According to PBEsol, scheelite-type YAsO₄ has a volume of 12 Å^3/atom. In experiments on YAsO4 (I41/amd), the volume is 12.40 Å³/atom (diffraction).
At the r²SCAN level, intermetallic Mn₃FeNi₂Al₆ [Cmmm] (remark: doubtful) shows a heat of formation of -0.4 eV/atom.
At the PBEsol level, ordered Rb₀.₅Na₀.₅MgAs [P4mm] shows an elastic constant C13 of 14.69 GPa, an elastic constant C33 of 22.43 GPa, an elastic constant C44 of 9.34 GPa, a Hill-averaged Poisson ratio of 0.244, a polycrystalline P-wave velocity of 3.623 km/s and an aggregate shear-wave velocity VS of 2.108 km/s.
According to PET-MAD-S 1.6 (machine-learned potential), intermetallic WRuAl [I4mm] has an elastic constant C44 of 148.2 GPa, a Hill-averaged Poisson ratio of 0.271, a polycrystalline P-wave velocity of 5.314 km/s, an aggregate shear-wave velocity VS of 2.978 km/s and a Debye temperature from elastic wave velocities of 407.0 K.
According to rVV10, InSiTe2S [C2] (at 1 GPa) has a volume of 28 Å^3/atom.
According to r²SCAN, intermetallic ZrPtPb [F4̄3m] has a crystal density of 12.13 g/cc, a mean nearest-neighbour distance of 2.799 Å, a cell parameter a of 6.465 Å and a ⟨d⟩ from the Pb site to its 4 NNs of 2.799 Å.
At the PET-OMAD-S (machine-learned potential) level, intermetallic Mg₄IrRhSn₂ [P6̄m2] shows a VRH shear modulus G of 39.03 GPa, an aggregate Young's modulus Y (VRH) of 102.7 GPa, an elastic constant C11 of 175.5 GPa, an elastic constant C12 of 107.6 GPa, an elastic constant C13 of 39.69 GPa and an elastic constant C33 of 138.7 GPa.
According to r²SCAN, α-Ge₃N₄ (uniaxial [112̄0] strain of -1.2%) has a static relative permittivity of 9. In experiments on Ge3N4 (phase not stated), the static permittivity is 6.5 (film).
At the OFR2 level, Ca₂GeSe₃ [P3̄m1] shows a volume of 24 Å^3/atom.
At the HSE06 level, ordered Ba₀.₅Sr₀.₅CdSi₀.₇₅Ge₀.₂₅ [I4mm] (in the unit cell of Ba₂Sr₂Mg₄Si₃Ge) shows a calculated Eg of 0.0 eV.
According to r²SCAN, Sc2Se3 [Immm] has a volume of 25 Å^3/atom.
At the PBEsol level, HgCs₂ClBr₃ [Immm] shows a volume of 37 Å^3/atom.